DFT results

| Compound | Space group | System | Theory | Remark | Maximum zone-center phonon frequency (no LO-TO splitting) [cm^-1] | experiment |
|---|---|---|---|---|---|---|
| B2AsSb | #156 | -2.4% (0001) biaxial strain, out-of-plane dimension fixed | PET-OMAD-S (machine-learned potential) | without LO-TO splitting | 681 | - |
| Mg3Y2As4 | P-43m | +0.75% biaxial strain in the (001) plane | DFT (PBE) | without LO-TO splitting | 305 | - |
| Cd2HgSeTe2 | #119 | - | MACE-MPA-0 (machine-learned potential) | without LO-TO splitting | 156 | - |
| ZrZn3 | Pm-3m | - | DFT-LDA | without LO-TO splitting | 231 | - |
| ZrTiS4 | #164 | - | DFT-LDA | without LO-TO splitting | 376 | - |
| Fe7Pt8Mn | #65 | - | SevenNet-0 (machine-learned potential) | without LO-TO splitting | 241 | - |
| Al2O3 | R3m | - | DFT (PBE) | without LO-TO splitting | 824 | Al2O3 (corundum, R-3c): highest zone-centre phonon = 751 cm⁻¹ (ceramic, Raman backscattering) |
| SbAsP2 | #1 | applied [010]–[100] shear of +2.25% | PBE+D3(BJ) | without LO-TO splitting | 337 | - |
| Sc2YN3 | #164 | - | DFT (PBEsol) | without LO-TO splitting | 614 | - |
| beta-BiI | - | - | DFT-LDA | without LO-TO splitting | 134 | highest zone-centre phonon = 115 cm⁻¹ (polarised Raman at room temperature) |
| HgZnS2 | #156 | under uniaxial strain of +1.6% in the [0001] direction | Stillinger-Weber (force field) | without LO-TO splitting | 443 | - |
| RbTaO3 | Amm2 | - | DFT (PBE) | without LO-TO splitting | 538 | - |